Simulation summary

Crystal & Symmetry & Case & Functional & Remark & Result & measured \\
\hline
La$_4$Zr$_3$O$_{12}$ & R$\bar{3}$ & +1% biaxial strain in the (0001) plane & SCAN & - & theoretical energy gap 4.25 eV & - \\
monoclinic CuFeO3Sr & P2/m & - & PBEsol & - & average DOS within approximately ±0.4 eV of the Fermi level 0.312 states/eV per atom; spin polarisation in the vicinity of the Fermi level -81.84 %; maximum atom-resolved spin moment 2.578 μ_B & - \\
GaSn$_{11}$ & Cm & -2.4% biaxial strain in the (001) plane & MACE-MPA-0 (machine-learned potential) & - & mean atomic volume 27.0 Å^3/atom & - \\
ordered Ga$_{0.2}$Al$_{0.8}$P & I$\bar{4}$m2 & +1% biaxial strain in the (001) plane & PBE & - & cell parameter a 3.935 angstrom; c-axis lattice parameter 27.23 angstrom; D$_{calc}$ 2.619 g/cm3; average distance from each atom to its closest neighbor 2.391 angstrom; distance from aluminum to the closest atom in its first coordination shell 2.388 angstrom; maximum first-shell Al–neighbour separation r$_{max}$ 2.392 angstrom & - \\
ordered Zn$_{0.5}$Cd$_{0.5}$Ga$_{0.5}$Al$_{1.5}$O$_4$ & R3m & - & PBEsol & - & formation energy per atom -2.38 eV per atom & - \\
CdAs$_2$O$_6$ (cadmium metaarsenate) & P$\bar{3}$1m & -1.5% biaxial strain in the (0001) plane & PBEsol & - & out-of-plane strain ε$_⊥$ for the (0001) orientation 1.408 % & - \\
KInS$_2$ & R$\bar{3}$m & on the lattice of KLuS2 & PBEsol & - & theoretical minimum direct band gap 2.055 eV & - \\
InNaO & P4/mmm & - & PBE+rVV10L & - & average DOS within approximately ±0.2 eV of the Fermi level 0.224 states/eV per atom; average Fermi velocity 5.458 10⁵ m/s & - \\
cubic perovskite SrNbO$_3$ & Pm$\bar{3}$m & -1.5% uniaxial strain along [110], other dimensions held & PBE & - & lowest zone-centre optic mode frequency (negative when imaginary) 85.81 1/cm & - \\
TaMo & Pm-3m & +1.5% biaxial strain in the (111) plane, other dimensions held & SevenNet-l3i5 (machine-learned potential) & - & lowest zone-centre optic mode frequency (negative when imaginary) 143.4 1/cm & - \\
ferberite (iron tungstate) & - & spins alternating (001) planes & PBEsol & - & maximum atom-resolved spin moment 3.322 μ_B & FeWO4 (P2/c): ordered moment = 4.75 μB (for Fe, at 30 K, by neutron diffraction, on a powder) \\
GeSnI4 & - & sheet, -1.5% biaxial strain in its plane & PBE & - & EA 3.81 eV & - \\
In2AlSb3 & P3m1 & +2% uniaxial strain along [11-20] & WC & - & theoretical minimum direct band gap 0.236 eV & - \\
Co$_6$PdGaN$_2$ & P4/mmm & - & MACE-MPA-0 (machine-learned potential) & - & mean atomic volume 10.5 Å^3/atom & - \\
MnSiN$_2$ (manganese silicon nitride) & Cm & - & PBEsol & - & maximum atom-resolved spin moment 1.908 μ_B & - \\
Na2Mn3VO8 & R-3m & - & MACE-MPA-0 (machine-learned potential) & - & mean atomic volume 11.9 Å^3/atom & - \\
Co3Al5 & Pm & - & PBE & - & average DOS within approximately ±0.2 eV of the Fermi level 0.638 states/eV per atom & - \\
Hf$_3$Ge$_3$N$_8$ & R3 & - & PBE & - & formation energy per atom -0.60 eV per atom & - \\
Na6CTe & R-3m & - & PBE & - & theoretical energy gap 0.00 eV & - \\
S2Se2VW & - & 2D sheet & revPBE & - & net spin moment 0.02 Bohr magnetons per atom & - \\
Cd$_3$SSe$_2$ & I$\bar{4}$m2 & - & r²SCAN & - & modulus of rigidity (Hill average) 15.93 GPa; Hill Young's modulus E$_H$ 43.60 GPa; single-crystal elastic constant C11 82.26 GPa; single-crystal elastic constant C12 34.50 GPa; single-crystal elastic constant C13 49.33 GPa & - \\
ScSn$_3$Si$_4$ & Pm$\bar{3}$m & - & LDA & - & average DOS within approximately ±0.2 eV of the Fermi level 0.605 states/eV per atom & - \\
AlB$_2$N$_2$P & Cm & - & LDA & - & formation energy per atom -0.65 eV per atom & - \\
PtNi$_6$ & C2/m & no spin & PBEsol & doubtful & average DOS within approximately ±0.4 eV of the Fermi level 2.016 states/eV per atom & - \\
VNbO$_4$ & I$\bar{4}$m2 & spins alternating (001) planes & PBEsol & - & maximum atom-resolved spin moment 1.323 μ_B; energy relative to the ferromagnetically initialized configuration 10.79 meV per V atom & - \\
ZnPb$_4$SSe$_4$ & I4mm & - & PBE & - & theoretical minimum direct band gap 0.814 eV & - \\
Ag$_5$InSn$_2$ & Pmm2 & - & PBE & - & mean atomic volume 20.6 Å^3/atom & - \\
NaGaSe$_2$ & I4/mcm & on the lattice of NaGaTe2 & HSE06@PBE & - & theoretical energy gap 2.14 eV & - \\
ordered GaSe$_{0.5}$S$_{0.5}$ & P$\bar{6}$m2 & -3.6% biaxial strain in the (0001) plane & LDA & - & m$_e$* 0.42 mₑ & - \\
ordered Al$_{0.625}$In$_{0.125}$Ga$_{0.25}$Sb$_{0.25}$As$_{0.75}$ & Pm & - & PBE+D4 & - & m$_e$* 0.07 mₑ & - \\
BiSbSeTe$_2$ & - & nanosheet & PBEsol & doubtful & VBM depth below vacuum 5.32 eV & - \\
Li$_2$AuGe & F$\bar{4}$3m & at 1.5 GPa & PBE & - & cell parameter a 6.208 angstrom; D$_{calc}$ 7.868 g/cm3; average distance from each atom to its closest neighbor 2.688 angstrom; distance from germanium to the closest atom in its first coordination shell 2.688 angstrom; maximum first-shell Ge–neighbour separation r$_{max}$ 2.688 angstrom; volume change -2.187 % & Li2AuGe (F-43m) at ambient pressure: a = 6.17 Å (diffraction) \\